DFT results

HgHBr (P1), on the lattice of HgHI by r2SCAN50 -> calculated band gap 4.30 eV
TaRuFe$_{4}$ (F-43m) by GGA-PBEsol -> mean atomic volume 12.0 A^3/atom
ordered AlAs$_{0.8}$Sb$_{0.2}$ (Imm2) by GFN1-xTB (tight binding) -> mean atomic volume 22.3 A^3/atom
YLaSi$_{2}$ (Amm2) by GGA-PBEsol -> D(E) averaged from about 0.2 eV below to about 0.2 eV above E$_{F}$ 0.739 states/eV per atom, avg. Fermi velocity v$_{F}$ 2.980 10⁵ m/s, shear modulus (VRH average) 51.48 GPa, E$_{VRH}$ 127.8 GPa, Drude plasma energy ħω_p averaged over directions 3.169 eV, ⟨ρλ⟩ (orientational average) 19.19 10⁻¹⁶ Ω m²
TiWSe$_{2}$Te$_{2}$ (P-6m2) by rVV10 -> mean atomic volume 24.5 A^3/atom
ZnTe (P6422), +4.5% shear strain between [0001] and [1-100] by HSE -> calculated minimum direct band gap 1.260 eV, E$_{strain}$ 4.978 meV atom⁻¹, τ$_{shear}$ 1.353 GPa [experiment: unstrained ZnTe (F-43m): band gap = 2.26 eV]
Sc2GaAlN4 (P4/mmm) by WC (remark: doubtful: the gap is so narrow that the bands may be inverted) -> direction-averaged hole mass m$_{h}$ (harmonic mean) 0.253 m₀
MgYAu$_{2}$Zn$_{2}$ (P-3m1) by r²SCAN (remark: without LO-TO splitting) -> highest-frequency Γ mode without LO–TO splitting 239 cm-1
NbSSe (P3m1) by PBEsol+DMFT -> largest persistent d-electron local moment in the paramagnet 0.271 Bohr magnetons, maximum short-time (τ = 0) d-shell moment 1.709 Bohr magnetons, quasiparticle mass enhancement 1.187
HfTi$_{2}$SiC$_{4}$ (P3m1), +1.6% biaxial strain in the (0001) plane, other dimensions held by r²SCAN (remark: doubtful) -> relative permittivity ε$_{r}$ (electronic contribution, averaged over directions) 13.86, isotropically averaged refractive index n(λ → ∞) 3.723
Zr4PdAu (Cmmm) by SevenNet-l3i5 (machine-learned potential) -> B$_{0}$ 114 GPa
Mg$_{2}$PtZn (P4/mmm) by DFT-LDA -> D(E) averaged from about 0.2 eV below to about 0.2 eV above E$_{F}$ 0.301 states/eV per atom